{"compound": "tetragonal SnHf2", "space_group": "I4/mmm", "system": "under biaxial strain of +3% in the (001) plane", "method": "r²SCAN", "lattice constant a [Å]": 3.773, "lattice constant c [Å]": 9.485, "density [g/cm³]": 11.70, "mean distance to the nearest neighbour [Å]": 3.090, "shortest distance from Sn to its first shell of neighbours [Å]": 3.090, "longest distance from Sn to its first shell of neighbours [Å]": 3.773}
{"compound": "triclinic C9H5N", "space_group": "P-1", "method": "r2SCAN+D3(BJ)", "lattice constant a [Å]": 3.761, "lattice constant b [Å]": 8.776, "lattice constant c [Å]": 10.17, "density [g/cm³]": 1.300, "mean distance to the nearest neighbour [Å]": 1.147, "shortest distance from C to its first shell of neighbours [Å]": 1.081}
{"compound": "triclinic C8H24Cl2CuN4O8", "space_group": "P-1", "method": "r2SCAN+D3(BJ)", "lattice constant a [Å]": 7.605, "lattice constant b [Å]": 7.868, "lattice constant c [Å]": 8.049, "density [g/cm³]": 1.825, "mean distance to the nearest neighbour [Å]": 1.192}
{"compound": "trigonal ReMoS3Se", "space_group": "P3m1", "system": "at a pressure of 4 GPa", "method": "rev-vdW-DF2", "lattice constant a [Å]": 3.178, "lattice constant c [Å]": 11.81, "density [g/cm³]": 7.354, "mean distance to the nearest neighbour [Å]": 2.416, "shortest distance from Se to its first shell of neighbours [Å]": 2.522, "longest distance from Se to its first shell of neighbours [Å]": 2.522}
{"compound": "rhombohedral Pd2Se3", "space_group": "R-3m", "method": "r2SCAN+rVV10", "lattice constant a [Å]": 3.753, "lattice constant c [Å]": 48.26, "density [g/cm³]": 7.612, "mean distance to the nearest neighbour [Å]": 2.493}
{"compound": "rhombohedral Al4Sc2InN7", "space_group": "R3m", "system": "under biaxial strain of -1% in the (0001) plane", "method": "r²SCAN", "lattice constant a [Å]": 3.210, "lattice constant c [Å]": 56.87, "density [g/cm³]": 4.031, "mean distance to the nearest neighbour [Å]": 1.936, "shortest distance from Sc to its first shell of neighbours [Å]": 2.036, "longest distance from Sc to its first shell of neighbours [Å]": 2.136}
{"compound": "hexagonal InGeP", "space_group": "P63mc", "method": "GGA-PBEsol", "lattice constant a [Å]": 3.655, "density [g/cm³]": 5.747, "mean distance to the nearest neighbour [Å]": 2.597, "longest distance from In to its first shell of neighbours [Å]": 3.076}
{"compound": "rhombohedral Al4AuGdGe2", "space_group": "R-3m", "method": "GGA-PBEsol", "lattice constant a [Å]": 4.204, "lattice constant c [Å]": 30.79, "density [g/cm³]": 6.421, "mean distance to the nearest neighbour [Å]": 2.615, "lab value": "a = 4.212, c = 30.994 Å"}
{"compound": "tetragonal Mo5Ge3", "space_group": "I4/mcm", "system": "uniaxial strain ∥ [110]: -1.5%", "method": "r²SCAN", "lattice constant a [Å]": 9.798, "lattice constant c [Å]": 4.978, "density [g/cm³]": 9.698, "mean distance to the nearest neighbour [Å]": 2.548, "shortest distance from Ge to its first shell of neighbours [Å]": 2.489, "longest distance from Ge to its first shell of neighbours [Å]": 2.833, "lab value": "unstrained Mo5Ge3 (I4/mcm): a = 9.845, c = 4.965 Å (single crystal, single-crystal diffraction)"}
{"compound": "Pb3Sb2O8", "space_group": "C2/m", "system": "+1.5% biaxial strain in the (001) plane", "method": "r2SCAN+rVV10", "lattice constant a [Å]": 11.15, "lattice constant b [Å]": 6.560, "lattice constant c [Å]": 7.996, "density [g/cm³]": 7.851, "mean distance to the nearest neighbour [Å]": 2.030, "shortest distance from Sb to its first shell of neighbours [Å]": 1.905, "lab value": "unstrained Pb3Sb2O8 (phase not stated): density = 6.58 g/cm³ (293 K)"}
{"compound": "triclinic C12H16Cl2AuN4O2", "space_group": "P-1", "system": "under biaxial strain of +0.8% in the (001) plane", "method": "r2SCAN+D3(BJ)", "lattice constant a [Å]": 3.828, "lattice constant b [Å]": 7.981, "lattice constant c [Å]": 12.38, "density [g/cm³]": 2.294, "mean distance to the nearest neighbour [Å]": 1.243, "shortest distance from Cl to its first shell of neighbours [Å]": 2.519}
{"compound": "trigonal NiCoIr2Si2", "space_group": "P3m1", "method": "r²SCAN", "lattice constant a [Å]": 3.988, "lattice constant c [Å]": 10.53, "density [g/cm³]": 12.79, "mean distance to the nearest neighbour [Å]": 2.392}
{"compound": "HP3-SiS2", "system": "at a pressure of 1.5 GPa", "method": "HSE", "lattice constant a [Å]": 5.452, "lattice constant c [Å]": 8.672, "density [g/cm³]": 2.376, "mean distance to the nearest neighbour [Å]": 2.128, "shortest distance from S to its first shell of neighbours [Å]": 2.128, "longest distance from S to its first shell of neighbours [Å]": 2.128, "lab value": "SiS2 (I-42d) at ambient pressure: a = 5.42, c = 8.718 Å (X-ray diffraction); SiS2 (orthorhombic, Ibam) at ambient pressure: density = 2.02 g/cm³"}
{"compound": "triclinic C8H9NSe", "space_group": "P-1", "system": "at a pressure of 0.5 GPa", "method": "r2SCAN+D3(BJ)", "lattice constant a [Å]": 6.230, "lattice constant b [Å]": 7.878, "lattice constant c [Å]": 8.155, "density [g/cm³]": 1.766, "mean distance to the nearest neighbour [Å]": 1.150, "shortest distance from C to its first shell of neighbours [Å]": 1.082}
{"compound": "trigonal AlInBAs3", "space_group": "P3m1", "system": "P3m1 ordered phase, 33% dissimilar pairs", "method": "r²SCAN", "lattice constant a [Å]": 3.907, "lattice constant c [Å]": 9.811, "density [g/cm³]": 4.833, "mean distance to the nearest neighbour [Å]": 2.311}
{"compound": "monoclinic ordered W0.5Mo0.5S2", "space_group": "Cm", "method": "r2SCAN+D3(BJ)", "lattice constant a [Å]": 12.46, "lattice constant b [Å]": 3.172, "lattice constant c [Å]": 5.495, "density [g/cm³]": 6.309, "mean distance to the nearest neighbour [Å]": 2.400, "β of the conventional cell [°]": 98.46}
{"compound": "monoclinic In4Al4Cr3", "space_group": "Cm", "method": "r²SCAN", "remark": "not the ground state", "lattice constant a [Å]": 9.465, "lattice constant b [Å]": 4.029, "lattice constant c [Å]": 10.69, "density [g/cm³]": 6.022, "mean distance to the nearest neighbour [Å]": 2.833, "β of the conventional cell [°]": 102.0}
{"compound": "Co4Si", "space_group": "I4/m", "system": "spins parallel", "method": "GGA-PBEsol", "lattice constant a [Å]": 5.429, "lattice constant c [Å]": 3.479, "density [g/cm³]": 8.544, "mean distance to the nearest neighbour [Å]": 2.406}
{"compound": "D019 GaFe3", "system": "under biaxial strain of +3% in the (0001) plane", "method": "GGA-PBEsol", "lattice constant a [Å]": 5.247, "lattice constant c [Å]": 4.032, "density [g/cm³]": 8.197, "mean distance to the nearest neighbour [Å]": 2.500, "shortest distance from Ga to its first shell of neighbours [Å]": 2.568, "longest distance from Ga to its first shell of neighbours [Å]": 2.624}
{"compound": "orthorhombic Ti4Zr3HfGe4", "space_group": "Amm2", "system": "under biaxial strain of -1.2% in the (010) plane", "method": "r²SCAN", "lattice constant a [Å]": 5.314, "lattice constant b [Å]": 5.426, "lattice constant c [Å]": 14.74, "density [g/cm³]": 7.300, "mean distance to the nearest neighbour [Å]": 2.702, "shortest distance from Hf to its first shell of neighbours [Å]": 2.745}
{"compound": "tetragonal Al2CuCoRu2Ti2", "space_group": "P-4m2", "system": "P-4m2 ordered phase, 100% dissimilar pairs", "method": "r²SCAN", "lattice constant a [Å]": 4.216, "lattice constant c [Å]": 5.992, "density [g/cm³]": 7.397, "mean distance to the nearest neighbour [Å]": 2.577}
{"compound": "monoclinic ordered Ge0.375Sn0.375Si0.25", "space_group": "Cm", "system": "under biaxial strain of +1.5% in the (001) plane", "method": "HSE", "lattice constant a [Å]": 8.520, "lattice constant b [Å]": 8.529, "lattice constant c [Å]": 7.242, "density [g/cm³]": 4.910, "mean distance to the nearest neighbour [Å]": 2.493, "shortest distance from Si to its first shell of neighbours [Å]": 2.391}
{"compound": "Ta4Nb5", "space_group": "P-3m1", "method": "r²SCAN", "lattice constant a [Å]": 4.677, "lattice constant c [Å]": 8.558, "density [g/cm³]": 12.17, "mean distance to the nearest neighbour [Å]": 2.838}
{"compound": "trigonal Cs2TeO3", "space_group": "P321", "method": "GGA-PBEsol", "lattice constant a [Å]": 6.756, "lattice constant c [Å]": 7.869, "density [g/cm³]": 4.713, "mean distance to the nearest neighbour [Å]": 2.270, "lab value": "a = 6.79, c = 7.972 Å"}